{"formula": "As4Pt3Zr3", "sg": "I-43d", "xc": "DFT-HSE06", "calculated E_gap [eV]": 1.59}
{"formula": "AgCrHfSe4", "sg": "Imma", "xc": "DFT-HSE06", "calculated E_gap [eV]": 1.18}
{"formula": "CaCo4O8", "sg": "C2/m", "xc": "r²SCAN+U", "calculated E_gap [eV]": 0.64}
{"formula": "F19Li3Zr4", "sg": "P-1", "xc": "DFT-HSE06", "calculated E_gap [eV]": 8.10}
{"formula": "C12H14CaN8", "sg": "P21/c", "xc": "r²SCAN+rVV10", "calculated E_gap [eV]": 4.33}
{"formula": "BeK2S4Sn", "sg": "I-4", "xc": "DFT-HSE06", "calculated E_gap [eV]": 3.45}
{"formula": "CsF12K2V3", "sg": "P-1", "xc": "DFT-HSE06", "calculated E_gap [eV]": 3.32}
{"formula": "tolbachite (copper(II) chloride)", "xc": "DFT-HSE06", "calculated E_gap [eV]": 2.88}
{"formula": "Y2S3", "sg": "C2/m", "xc": "DFT-HSE06", "calculated E_gap [eV]": 2.54, "expt.": "Y2S3 (monoclinic, P21/m): band gap 2.58 eV"}
{"formula": "As2Mg2MnRh", "sg": "Ibam", "xc": "DFT-HSE06", "calculated E_gap [eV]": 0.00}
{"formula": "O8Rb", "sg": "C2/m", "xc": "DFT-HSE06", "calculated E_gap [eV]": 0.00}
{"formula": "Al2AsSb", "sg": "P-4m2", "xc": "r²SCAN+rVV10", "calculated E_gap [eV]": 1.04}
{"formula": "barium erbium niobate", "sg": "Fm-3m", "xc": "DFT-HSE06", "remark": "4f levels left out", "calculated E_gap [eV]": 4.50}
{"formula": "C10H6F4O4", "sg": "P21/c", "xc": "DFT-HSE06", "calculated E_gap [eV]": 4.01}
{"formula": "EuFSbZn", "sg": "P4/nmm", "xc": "DFT-HSE06", "calculated E_gap [eV]": 0.54}
{"formula": "Cl6Li2Pu", "sg": "P42/mnm", "xc": "DFT-r2SCAN", "calculated E_gap [eV]": 1.11}
{"formula": "Li7N4Nb", "sg": "P42/nmc", "xc": "DFT-r2SCAN", "calculated E_gap [eV]": 3.39}
{"formula": "Cl6LiMg2Rb", "sg": "C2/c", "xc": "DFT-HSE06", "calculated E_gap [eV]": 6.29}
{"formula": "lanthanum fluorosulfide", "sg": "Pnma", "xc": "DFT-HSE06", "calculated E_gap [eV]": 4.07, "expt.": "LaSF (P4/nmm): band gap 2.71 eV (powder, diffuse reflectance)"}
{"formula": "CuNi2Rh", "sg": "P4/mmm", "xc": "DFT-r2SCAN", "calculated E_gap [eV]": 0.00}
{"formula": "LiSr2TaN3F", "sg": "Pbca", "xc": "DFT-HSE06", "calculated E_gap [eV]": 4.10}
{"formula": "Cu4GaTe5", "sg": "R3m", "xc": "r²SCAN+rVV10", "calculated E_gap [eV]": 0.00}
{"formula": "K2O6OsRb3", "sg": "C2/m", "xc": "DFT-HSE06", "calculated E_gap [eV]": 1.35}
{"formula": "Ba6PSSb2", "sg": "P21/c", "xc": "DFT-HSE06", "calculated E_gap [eV]": 0.00}
{"formula": "Cl8Pb3V", "sg": "C222", "xc": "DFT-HSE06", "calculated E_gap [eV]": 2.56}
{"formula": "Ni2RhTe4", "sg": "Imma", "xc": "DFT-HSE06", "calculated E_gap [eV]": 0.00}
{"formula": "Ba2Cr2LaO8Ta", "sg": "P4/mmm", "xc": "DFT-HSE06", "calculated E_gap [eV]": 1.08}
{"formula": "Sr2Mg3In2", "sg": "C2/m", "xc": "DFT-r2SCAN", "calculated E_gap [eV]": 0.00}
{"formula": "Ag2F8GaNa", "sg": "C2/m", "xc": "DFT-HSE06", "calculated E_gap [eV]": 2.84}
{"formula": "NH4VBP2O8(OH)", "sg": "P21/c", "xc": "DFT-HSE06", "calculated E_gap [eV]": 3.43}
{"formula": "Pd2PoO4", "sg": "I41/a", "xc": "DFT-HSE06", "calculated E_gap [eV]": 1.56}
{"formula": "C20H26N4", "sg": "P-1", "xc": "DFT-HSE06", "calculated E_gap [eV]": 4.91}